Simulation summary

PBEsol gives the (010) facet of triclinic ordered In0.5Al0.5Se (P-1, #2) (t_film = 15.1 Å) an electron affinity χ of 4.1 eV.
LDA predicts that tetragonal Au4Cu (I4/mmm, #139) (remark: doubtful: the k-mesh, or the interpolation on it, may be too coarse) has a density of states N(E) averaged over approximately EF ± 0.4 eV of 0.238 states/eV per atom.
WC gives the (100) facet of tetragonal RbLi2F3 (I4/mmm, #139) (t_film = 7.7 Å) a theoretical energy gap of 5.8 eV.
optB86b-vdW gives hexagonal Zn4Al3 (P63/m, #176) a density of states N(E) averaged over approximately EF ± 0.4 eV of 0.356 states/eV per atom.
LDA gives KLiTa2O6 (R3) (remark: doubtful: the cell and its end members may not have kept one structure) an enthalpy of mixing ΔH_mix from the R3c end members LiTaO3 and KTaO3 of 62.57 meV atom⁻¹.
r²SCAN gives the (100) facet of tetragonal ordered InP0.8As0.2 (I-4, #82) (t_film = 4.7 Å) a mean nearest-neighbor separation of 2.480 angstrom, a geometric slab thickness excluding atomic radii of 3.928 angstrom and a minimum distance between any two atoms of 2.082 angstrom.
HISS gives the (110) facet of tetragonal CdSn4Se5 (I4/m, #87) (t_film = 13.2 Å) an electron affinity χ of 3.6 eV.
LDA gives Sc4Se3STe2 (Cm) (remark: doubtful: the gap is so narrow that the bands may be inverted) an electron effective mass of 0.45 m_e.
MACE-MPA-0 (machine-learned potential) gives HfTa2Zr3GaBi2 (Amm2) a Hill-averaged shear modulus GH of 49.04 GPa, an E_Hill of 127.8 GPa, a frequency of the highest optical mode at Γ in the computed cell of 238.1 cm-1, an enthalpy of mixing ΔH_mix from the P-62m end members Hf3Zr3GaBi2 and Ta3Zr3GaBi2 of 3.819 meV atom⁻¹, a Hill-averaged Poisson ratio of 0.303 and a vL (polycrystal) of 3.918 km/s.
HISS gives orthorhombic ZnP2 (zinc diphosphide) (Pna21, #33) a theoretical minimum direct energy gap of 2.879 eV. Experiment gives ZnP2 (P41212) a smallest direct gap of 2.46 eV (optical spectra).
rigid-ion Morse (force field) predicts that zinc metagermanate ilmenite has a bulk modulus B0 of 192 GPa.
PET-OMat-S (machine-learned potential) gives the (100) facet of orthorhombic ScNbCo2Sb2 (Pmn21, #31) (t_film = 10.5 Å) a surface formation energy of 1.6 J/m2.
r²SCAN predicts that Sc substituting for Ti in C15 TiCr2 (on 1 of 8 sublattice sites) has a density of states N(E) averaged over approximately EF ± 0.4 eV of 0.676 states/eV per atom.
PBEsol predicts that a neutral H interstitial in Au4Al (I4/m) (25-atom cell) has a density of states N(E) averaged over approximately EF ± 0.4 eV of 0.265 states/eV per atom.
r²SCAN predicts that neutral antisite Ni on the Cu sublattice (site 3 of 3) in orthorhombic CoNi3Cu4 (Cmm2, #35) (32-atom host supercell) (remark: doubtful) has a net spin magnetization integrated over the cell of 14.45 μB.
r²SCAN predicts that a neutral O interstitial in MgZr2N (R3m) (28-atom cell, from the pure elements) has a ΔEf of -4.8 eV.
PET-OMat-S (machine-learned potential) gives rhombohedral Sc4Ir2Rh (R-3m, #166) a frequency of the lowest Γ-point optical mode (negative values denote imaginary frequencies) of 81.40 cm-1.
PBEsol+DMFT predicts that the (001) facet of orthorhombic Co3PdNi (Cmcm, #63) (t_film = 4.0 Å) has a maximum long-time d-shell magnetic moment in the paramagnetic phase of 1.495 μB, a maximum short-time (τ = 0) d-shell moment of 1.847 μB and a quasiparticle mass enhancement factor m*/mb of 3.468.
r²SCAN gives H substituting for O (6-fold site) in T′-lanthanum cuprate (on 1 of 20 sublattice sites) a substitutional energy of 2.4 eV.
PBEsol gives the (110) facet of tetragonal Ta4Ru3Al (P4/mmm, #123) (t_film = 6.3 Å) a theoretical energy gap of 0.0 eV.
PBEsol gives the (001) facet of orthorhombic CsI2Br (cesium bromodiiodide) (Pnma, #62) (t_film = 14.5 Å) an ionisation energy of 6.0 eV.
HSEsol gives Mg substituting for Sn in tetragonal BaAg2GaSn (P4/nmm, #129) (x_Mg = 12.5%) a density of states N(E) averaged over approximately EF ± 0.4 eV of 0.415 states/eV per atom.
r²SCAN+rVV10 predicts that a neutral Br monovacancy in trigonal RbMnVBr6 (P312, #149) (27-atom host supercell) has a spin polarisation of the electronic states near the Fermi level of 100 %, a net spin magnetization integrated over the cell of 22 μB and a max. atomic spin moment ms of 4.591 μB.
r²SCAN predicts that orthorhombic MgCo2As2 (Fmmm, #69) has a magnetic moment of 0.3 μB/atom.